DFT results

Task: estimate the GLLB-SC result for orthorhombic InGaAl4P6 (space group No. 21) (uniaxially strained by -0.75% along [010]).
Answer: orientationally averaged effective hole mass (harmonic average) 0.348 m_e

Q: What does rev-vdW-DF2 give for hexagonal ordered VW0.5Mo0.5S4 (space group No. 187)?
A: The DOS near EF (about ±0.4 eV) is 0.321 states/eV per atom, the electron spin polarization in an energy window around EF is -15.81 % and the highest spin moment of any atom is 0.649 Bohr magnetons.

Task: estimate the CHGNet 0.3.0 (machine-learned potential) result for orthorhombic HfWCo (space group No. 69) (under biaxial strain of -0.75% in the (100) plane).
Answer: volume 15.5 Å^3/atom

Task: estimate the GGA-PBEsol result for trigonal MoSeTe (space group No. 164) (under biaxial strain of -1.2% in the (0001) plane).
Answer: calculated Eg^dir 1.251 eV

Task: estimate the PBE+U result for monoclinic Na2CoCrF7 (space group No. 12).
Answer: formation energy from the elements -2.88 eV atom⁻¹

Q: What does SCAN give for hexagonal LaY (space group No. 187) (under biaxial strain of +3.6% in the (0001) plane)?
A: The Fermi velocity averaged over the Fermi surface is 2.898 10⁵ m/s and the average in-plane stress (tensile positive) is 1.953 GPa.

Q: What does LDA give for rhombohedral ordered PbS0.5Se0.5 (space group No. 166)?
A: The second-order elastic constant C44 is 55.11 GPa, the νH is 0.272, the isotropic aggregate VP is 3.615 km s⁻¹, the speed of sound (shear waves, polycrystal) is 2.024 km s⁻¹ and the Debye temperature derived from elastic moduli is 225.3 K.

Task: estimate the HSE06@PBE result for trigonal AgLiClBr (space group No. 156) (under biaxial strain of +1% in the (10-10) plane).
Answer: calculated Eg^dir 3.356 eV

Q: What does RPBE give for epsilon-Hf3N2 (uniaxially strained by +1% along [0001])?
A: The volume is 14.4 Å^3/atom.

Q: What does PBE+D3(BJ) give for trigonal ordered In0.75Ga0.25Se (space group No. 156) (remark: without LO-TO splitting)?
A: The ω_max(Γ) is 258 1/cm.

Task: estimate the GGA-PBEsol result for orthorhombic ZnSnO3 (space group No. 62).
Answer: calculated band gap 0.99 eV
In the lab, ZnSnO3 (R-3) shows an optical gap of 3.7 eV (at an unstated temperature, by optical absorption).

Task: estimate the PET-OMat-S (machine-learned potential) result for Heusler MnNi2Ge (space group Fm-3m) (-3% uniaxial strain along [001]).
Answer: volume 12.1 Å^3/atom